First-principles data

crystal  space group  case  experimental value  method  remark  result
Li2MnTiF8  I-4  -  -  r2SCAN  -  net moment 0.42 μB/atom
L10 NiFe  P4/mmm  +1.8% shear strain between [110] and [001]  unstrained NiFe (alloy, Fm-3m): saturation moment per atom = 1.64 μB (magnetic induction)  WC  -  net moment 1.57 μB/atom
WRuIrCo  Pmmm, orthorhombic  +1.5% uniaxial strain along [100], other dimensions held  -  r2SCAN  -  density of states within about 0.2 eV of the Fermi level 0.497 states/eV per atom; mean Fermi velocity 4.891 10⁵ m/s
Sc4YN5  C2/m, monoclinic  -  -  PET-MAD-S 1.6+D3(BJ) (machine-learned potential)  -  energy of formation -2.23 eV/atom
Zn4SSe2Te  P3m1, trigonal  -  -  PBE+D3(BJ)  -  computed smallest direct gap 0.403 eV
AlBiO4  P3221  -  -  PBE  doubtful: it includes the strain energy of another functional's geometry  energy of formation -1.41 eV/atom
AlB3N3P  Cm, monoclinic  +1% biaxial strain in the (001) plane  -  GFN1-xTB (tight binding)  -  volume 10.4 Å³/atom
MgPbO2  P4mm, tetragonal  -  -  rev-vdW-DF2  -  computed smallest direct gap 1.626 eV